{"compound": "Ca6HfS8", "space_group": "Fm-3m", "method": "HSE06", "calculated electronic band gap [eV]": 3.28}
{"compound": "ordered Sc0.25In0.25Al0.5N", "space_group": "R-3m", "method": "LDA", "electron band mass [mₑ]": 0.48}
{"compound": "Mg2Y3In", "space_group": "P-3m1", "method": "HSE06", "mean atomic volume [Å^3/atom]": 27.0}
{"compound": "dicobalt silicide", "space_group": "P-62m", "system": "at the lattice parameters of Pd2Si", "method": "r2SCAN", "average nearest-neighbor distance [angstrom]": 2.477, "avg. 1NN shell distance (Co site) [angstrom]": 2.691}
{"compound": "RhSb", "space_group": "P63/mmc", "method": "HISS", "mean atomic volume [Å^3/atom]": 18.6, "experiment": "RhSb (Pnma): volume 18.23 Å³/atom (diffraction)"}
{"compound": "In5AlAs2Sb4", "space_group": "P3m1", "method": "MACE-MPA-0 (machine-learned potential)", "B_0 [GPa]": 45}
{"compound": "Al5N4P", "space_group": "I-4m2", "method": "HSE06", "remark": "without LO-TO splitting", "highest optical phonon frequency at Γ [cm-1]": 783}
{"compound": "fluorite-type CoSi2", "space_group": "Fm-3m", "system": "+4.5% shear strain between [110] and [001]", "method": "LDA", "N(E) within ~0.2 eV of E_F [states/eV per atom]": 0.342, "mean carrier speed at the Fermi energy [10⁵ m/s]": 7.372, "energy relative to the unstrained structure [meV per atom]": 7.951, "shear stress component [GPa]": 4.445}
{"compound": "ordered TiSe1.25Te0.75", "space_group": "P3m1", "method": "rVV10", "mean atomic volume [Å^3/atom]": 24.9}
{"compound": "NbIrCo2", "space_group": "P4/mmm", "system": "under biaxial strain of +1.6% in the (110) plane", "method": "N12", "calculated electronic band gap [eV]": 0.00}
{"compound": "NbNi4Ga", "space_group": "C2/m", "method": "HSE06", "remark": "doubtful: it relaxed to a cell whose proportions differ from the given one's by over 8%", "B_0 [GPa]": 194}
{"compound": "Cu2HgSnSe3Te", "space_group": "Cm", "method": "PBEsol+D3(BJ)", "calculated electronic band gap [eV]": 0.00}
{"compound": "Ga4PN3", "space_group": "Cm", "method": "r2SCAN", "volumetric mass density [g/cm³]": 5.440, "average nearest-neighbor distance [angstrom]": 2.013, "cell length a [angstrom]": 12.43, "unit-cell edge length b [angstrom]": 3.357, "c lattice constant [angstrom]": 5.809, "β (conventional cell) [degrees]": 117.6}
{"compound": "Ta5W", "space_group": "P-3m1", "method": "SevenNet-0 (machine-learned potential)", "mean atomic volume [Å^3/atom]": 17.8}
{"compound": "BaTl2As2", "space_group": "R-3m", "method": "MACE-MPA-0 (machine-learned potential)", "heat of formation [eV/atom]": -0.40}
{"compound": "Mg2LuAs2", "space_group": "P-3m1", "method": "PBEsol", "B_0 [GPa]": 69}
{"compound": "RbKSe5", "space_group": "Cm", "method": "PBEsol", "mean atomic volume [Å^3/atom]": 28.8}
{"compound": "Ti2CoAl", "space_group": "F-43m", "method": "EAM (force field)", "mean atomic volume [Å^3/atom]": 16.1}
{"compound": "YIn4N5", "space_group": "I-4m2", "method": "PBEsol", "lowest ω_opt(Γ) (< 0 if imaginary) [cm-1]": 68.37}
{"compound": "BaTlO6I", "space_group": "P312", "method": "r2SCAN+rVV10", "remark": "doubtful", "directional harmonic mean hole mass ⟨1/m_h*⟩⁻¹ [mₑ]": 5.474}
{"compound": "K3In2Br5", "space_group": "I4/mmm", "system": "+1.12% shear deformation between [110] and [001]", "method": "CAM-B3LYP", "energy relative to the unstrained structure [meV per atom]": 0.069, "shear stress component [GPa]": 0.052}
{"compound": "Na3GaP2O8", "space_group": "C2/m", "method": "r2SCAN+D4", "calculated electronic band gap [eV]": 4.89}
{"compound": "MnPd2Pb", "space_group": "Fm-3m", "system": "under biaxial strain of +2.4% in the (001) plane", "method": "r2SCAN", "net magnetization [μB per atom]": 1.12}
{"compound": "ZrZnAl2", "space_group": "P4/mmm", "method": "optB88-vdW", "N(E) within ~0.2 eV of E_F [states/eV per atom]": 0.247, "mean carrier speed at the Fermi energy [10⁵ m/s]": 8.191}